At the r2SCAN meta-GGA level, Sn₉Si₂C (P3m1) (-2.4% axial strain in the [11̄00] direction) shows an electronic DOS in a window of about ±0.4 eV centered on the Fermi energy of 0.185 states/eV per atom, a strain-induced change in total energy of 4.202 meV/atom and a uniaxial tensile stress (negative in compression) of -1.744 GPa.
At the MS0 level, TaRu₃O₈ (R3̄) shows an electronic DOS in a window of about ±0.4 eV centered on the Fermi energy of 0.605 states/eV per atom.
At the DFT (PBEsol) level, RuIrNi3Al5 (P1) shows an electronic DOS in a window of about ±0.4 eV centered on the Fermi energy of 0.541 states/eV per atom.
According to r2SCAN+SOC, HfNb₃In₂ (P1) has an electronic DOS in a window of about ±0.4 eV centered on the Fermi energy of 0.730 states/eV per atom.
According to DFT-LDA, HfSn3S4Te4 (C2) has an electronic DOS in a window of about ±0.4 eV centered on the Fermi energy of 0.373 states/eV per atom.
According to MGGAC, LaY5Bi6 (C2/m) has an electronic DOS in a window of about ±0.4 eV centered on the Fermi energy of 0.106 states/eV per atom.
At the DFT (PBEsol) level, Fe₆Pd₅Ni (Immm) shows an electronic DOS in a window of about ±0.4 eV centered on the Fermi energy of 0.722 states/eV per atom, a spin polarization around the Fermi energy of -54.67 %, a G_VRH of 89.73 GPa, a VRH Young's modulus of 234.0 GPa, a largest on-site spin moment of 2.902 Bohr magnetons and a Poisson's ratio (Voigt–Reuss–Hill average) of 0.304.
At the DFT (PBEsol) level, ZrCo₂Si₃ (I4/mmm) shows an electronic DOS in a window of about ±0.4 eV centered on the Fermi energy of 0.579 states/eV per atom.
According to HSE12s+SOC, La₆GeTe₃S₂ (C2/m) has an electronic DOS in a window of about ±0.4 eV centered on the Fermi energy of 0.380 states/eV per atom.
According to WC, bcc wolfram has an electronic DOS in a window of about ±0.4 eV centered on the Fermi energy of 0.497 states/eV per atom.
According to DFT (PBEsol), ordered Hf₀.₅Zr₀.₅NbO₄ (Cm) has an electronic DOS in a window of about ±0.4 eV centered on the Fermi energy of 0.141 states/eV per atom.
At the DFT (PBEsol) level, CrAu₃ (Pm3̄m) (two-up, one-down spin sequence) shows an electronic DOS in a window of about ±0.4 eV centered on the Fermi energy of 0.449 states/eV per atom, a spin polarization around the Fermi energy of 1.56 %, a largest on-site spin moment of 3.674 Bohr magnetons and a ΔE relative to the FM-initialised state of 23.26 meV per Cr atom.
According to optB88-vdW, C₁₂H₁₂I₄CuN₂ (P1̄) (remark: doubtful: a missing or small moment may come from starting with too little spin, or none) has an electronic DOS in a window of about ±0.4 eV centered on the Fermi energy of 0.126 states/eV per atom.
At the vdW-DF-cx level, ordered Zn₁.₅Cd₀.₅SnO₃ (P4mm) shows an electronic DOS in a window of about ±0.4 eV centered on the Fermi energy of 0.054 states/eV per atom.
At the DFT (PBEsol) level, Zr₂TiCo₃Cu₆ (Fmmm) (under biaxial strain of -1.6% in the (001) plane) shows an electronic DOS in a window of about ±0.4 eV centered on the Fermi energy of 0.389 states/eV per atom, a strain-induced change in total energy of 4.270 meV/atom and an average in-plane stress (tensile positive) of -3.181 GPa.
According to DFT (PBEsol), Sc₈BiSbTe₆ (Fmm2) (+1% axial strain in the [010] direction) has an electronic DOS in a window of about ±0.4 eV centered on the Fermi energy of 0.675 states/eV per atom, a strain-induced change in total energy of 0.529 meV/atom and a uniaxial tensile stress (negative in compression) of 0.546 GPa.
According to HSE06 hybrid DFT, Ta₃Ti₃WIr₅ (Cmm2) has an electronic DOS in a window of about ±0.4 eV centered on the Fermi energy of 0.409 states/eV per atom.
According to HSE06 hybrid DFT, Zr3PdNi3As4 (Pm) has an electronic DOS in a window of about ±0.4 eV centered on the Fermi energy of 0.181 states/eV per atom.
At the r2SCAN+rVV10 level, chromium(III) nitride (I4/mmm) shows an electronic DOS in a window of about ±0.4 eV centered on the Fermi energy of 0.141 states/eV per atom and a largest on-site spin moment of 2.652 Bohr magnetons. As measured, CrN (orthorhombic antiferromagnetic, Pnma) has an ordered moment of 2.36 μB (for Cr, neutron diffraction).
At the r2SCAN meta-GGA level, Zr₂MnCu (Immm) (under biaxial strain of -1.5% in the (001) plane) shows an electronic DOS in a window of about ±0.4 eV centered on the Fermi energy of 0.766 states/eV per atom, a strain-induced change in total energy of 5.188 meV/atom and an average in-plane stress (tensile positive) of -3.017 GPa.
At the DFT (PBEsol) level, Ba2Fe13O22 (Cmce) shows an electronic DOS in a window of about ±0.4 eV centered on the Fermi energy of 0.696 states/eV per atom, a spin polarization around the Fermi energy of -78.71 % and a largest on-site spin moment of 3.426 Bohr magnetons.
At the DFT (PBEsol) level, IrSnTe4 (C2) shows an electronic DOS in a window of about ±0.4 eV centered on the Fermi energy of 0.399 states/eV per atom and an energy relative to the C2/m ordering of 3.856 meV/atom.
According to DFT-LDA, Ti₇Mo₆ (R3̄m) has an electronic DOS in a window of about ±0.4 eV centered on the Fermi energy of 1.109 states/eV per atom.
According to DFT-LDA, SnSi₄C (P3m1) has an electronic DOS in a window of about ±0.4 eV centered on the Fermi energy of 0.212 states/eV per atom.
According to r2SCAN meta-GGA, Nb₂Ni (Cmmm) (ordered, space group Cmmm) has an electronic DOS in a window of about ±0.4 eV centered on the Fermi energy of 1.044 states/eV per atom and an energy relative to the Fmmm ordering of 94.38 meV/atom.
At the optB86b-vdW level, Hf₂ZrNi₄Si₄ (Immm) (+2% axial strain in the [001] direction) shows an electronic DOS in a window of about ±0.4 eV centered on the Fermi energy of 0.397 states/eV per atom.
According to r2SCAN meta-GGA, Nb₅WC₃N₃ (P3m1) (under biaxial strain of -2.25% in the (101̄0) plane) has an electronic DOS in a window of about ±0.4 eV centered on the Fermi energy of 0.349 states/eV per atom, a strain-induced change in total energy of 25.78 meV/atom and an average in-plane stress (tensile positive) of -17.08 GPa.
At the AM05 level, TaCu3Al2 (P63/mmc) shows an electronic DOS in a window of about ±0.4 eV centered on the Fermi energy of 0.350 states/eV per atom.
According to optPBE-vdW, WPO₅ (C2/c) has an electronic DOS in a window of about ±0.4 eV centered on the Fermi energy of 0.413 states/eV per atom.
According to TM, AgAuAl (Amm2) has an electronic DOS in a window of about ±0.4 eV centered on the Fermi energy of 0.247 states/eV per atom.
At the r2SCAN+rVV10 level, Ti₂NbCo₈Al (Fmmm) shows an electronic DOS in a window of about ±0.4 eV centered on the Fermi energy of 0.872 states/eV per atom.
At the DFT-LDA level, NbMoC₂ (P6̄m2) shows an electronic DOS in a window of about ±0.4 eV centered on the Fermi energy of 0.527 states/eV per atom.